First-principles data

* Cs4STe (#166): MACE-MPA-0 (machine-learned potential) V/N 52 Å³/atom
* PbSnCdSe3 (C2): PET-OMat-S (machine-learned potential) V/N 27 Å³/atom
* Mg2PbSiP4 (#82): DFT-HSE06 V/N 23 Å³/atom
* Mg3ZrTa2Zn3Sn3 (#2): DFT-PBEsol V/N 18 Å³/atom
* SrCaSCl2 (#10): vdW-DF-C09 V/N 27 Å³/atom
* Cr2Te2BrI (#25): r²SCAN+D3(BJ) V/N 28 Å³/atom
* In2Ga2AlAs5 (I-4m2): DFT-r2SCAN V/N 25 Å³/atom
* V8Pd (#139): BEEF-vdW V/N 14 Å³/atom
* 3R-tungsten disulfide (#160): rev-vdW-DF2 V/N 18 Å³/atom [experimental value: volume = 17.74 Å³/atom (diffraction)]
* HfTaNb4B8 (#12): DFT-r2SCAN V/N 11 Å³/atom
* Ti4Ru3Cu (#69): DFT-r2SCAN V/N 14 Å³/atom
* Ti2Ta2Co3RuAl8 (#42): DFT-r2SCAN V/N 15 Å³/atom
* LaScCu2O4 (C2/m): MACE-MPA-0 (machine-learned potential) V/N 16 Å³/atom
* DyRuAsO (#129): PET-OMat-S (machine-learned potential) V/N 16 Å³/atom [experimental value: volume = 16.20 Å³/atom (295 K, diffraction)]
* LaB7C (#187): MACE-MPA-0 (machine-learned potential) V/N 14 Å³/atom
* InGaAl3O8 (Cm): DFT-PBEsol V/N 10 Å³/atom